crystal & space group & system & expt. & functional & result \\
\hline
Nb2C & P-3m1 & +1% biaxial strain in the (0001) plane & - & DFT (r2SCAN) & lowest ω$_{opt}$(Γ) (< 0 if imaginary) 151.5 cm-1 \\
Pt & - & - & C44 = 76.5 GPa (single crystal, 300 K), Poisson's ratio = 0.38 (fcc), longitudinal speed of sound = 3.96 km/s (298 K), transverse speed of sound = 1.67 km/s (polycrystal, 293 K), Debye temperature = 230 K (approximate value) & DFT-PBEsol & elastic tensor component C$_{44}$ 78.81 GPa; Poisson's ratio (Voigt–Reuss–Hill average) 0.393; polycrystalline longitudinal elastic wave velocity v$_{l}$ 4.158 km s⁻¹; isotropic aggregate V$_{S}$ 1.746 km s⁻¹; Debye temperature from elastic constants 238.1 K \\
Sn2SbTaO6 & I4/m & - & - & DFT (r2SCAN) & hole conductivity effective mass (directional harmonic mean) 0.391 m_0 \\
hexagonal Hf$_{3}$Ru$_{3}$BiAsP & P$\bar{6}$ & P = 2.5 GPa & - & PET-OMat-S (machine-learned potential) & atomic volume 17.1 Å^3/atom \\